Computed values

rock-salt potassium iodide / r2SCAN+rVV10 / pressure coefficient of the mean refractive index 31.30 10⁻³ per GPa / maximum stress-optic coefficient 8.4 per TPa / max. AOFM for longitudinal acoustic waves 18.36 10⁻¹⁵ s³/kg / highest value of the Brillouin figure n⁷p²/(ρv) 185.2 10⁻⁹ m² s/kg
As₂Te₃ (arsenic telluride) (No. 186) / rev-vdW-DF2 / formation energy 0.00 eV per atom; vs observed: As2Te3 (monoclinic, C2/m): formation enthalpy = -37.7 kJ/mol (298.15 K)
PdInGaTe₄ (No. 82) / r2SCAN / high-frequency dielectric constant 11.76
LaAg₂Al₃ (No. 191) / PBE / volume 20.2 Å3/atom
Zr2Pt (Fd-3m) / r2SCAN / volume 20.8 Å3/atom
La3BiN (Pm-3m) / PBEsol with the coupling to phonons / Sommerfeld coefficient 20.72 mJ/(mol K²)
DyIr₃B₂ (No. 191) / r2SCAN / Allen-Dynes logarithmic average frequency ωln calculated with the r2SCAN functional 9.4 meV / r2SCAN London penetration depth λL in the clean limit 63 nm / intrinsic coherence length ξ0 from r²SCAN 61 nm / relative spread of the superconducting gap Δk across the Fermi surface in r2SCAN 99 % / twice the first moment of the Eliashberg function α²F(ω) in r2SCAN 419 meV²
Cs₂NiBi₂ (No. 63) / HSE06 / calculated Eg^dir 1.27 eV
Er₂NiGa₃ (No. 8) / r2SCAN / volume 18.4 Å3/atom
NbO(AsO₄) (No. 85) / r2SCAN / static εr 13.4
SrCaSi (No. 129) / r2SCAN / volume 33.6 Å3/atom; vs observed: SrCaSi (Pnma): volume = 30.63 Å³/atom (diffraction)
HfGeTe3 (C2/m) / r2SCAN+rVV10 / crystal density 6.91 g/cm^3 / energy above the convex hull of competing phases 26 meV atom⁻¹ / cohesive energy Ec 4.24 eV per atom
SrAg₄Cd₂ (No. 139) / r2SCAN, at 300 K with vibrations / mean atomic volume at T = 300 K (r²SCAN, lattice vibrations included) 21.79 Å3/atom
orthorhombic HCN (Imm2) / r2SCAN / volume 13.8 Å3/atom
YbNiN (No. 131) / r2SCAN / formation energy -0.96 eV per atom
M-fergusonite lutetium niobate / HSE06 / calculated energy gap 5.29 eV
Tc₂OsC (No. 187) / anisotropic Eliashberg theory in PBEsol / superconducting transition temperature from anisotropic Eliashberg theory 0.4 K
Tl₂CaO₂ (No. 164) / r2SCAN / formation energy -1.71 eV per atom
Pb₂O(IO₃)₂ (No. 7) / r2SCAN+rVV10 / crystal density 6.84 g/cm^3 / cohesive energy Ec 3.37 eV per atom
ZrGe (zirconium monogermanide) (No. 225) / PBEsol / thermal pressure coefficient at 300 K (PBEsol) 2.73 MPa/K
Mg₃SnO (No. 221) / r2SCAN with spin-orbit coupling / E_inv (r2SCAN, negative for inverted bands) -0.78 eV
Mo2AsTeSe3 (P-3m1) / r2SCAN+D4 / electron density-of-states effective mass 3.81 m_0 / minimum energy separation to the next conduction band for states near the CBM 0.00 eV / m*e along the lightest axis 0.59 m_0 / CB to CB+1 separation ΔE at the CBM k-point 0.00 eV / m*_DOS,h 1.49 m_0 / closest approach in energy of the top valence band to the next lower band around the VBM 0.00 eV
AlSCl (P21/c) / HSE06 / calculated Eg^dir 5.81 eV
VOBrCl (No. 5) / r2SCAN+rVV10 / minimum energy separation to the next conduction band for states near the CBM 0.00 eV / closest approach in energy of the top valence band to the next lower band around the VBM 0.02 eV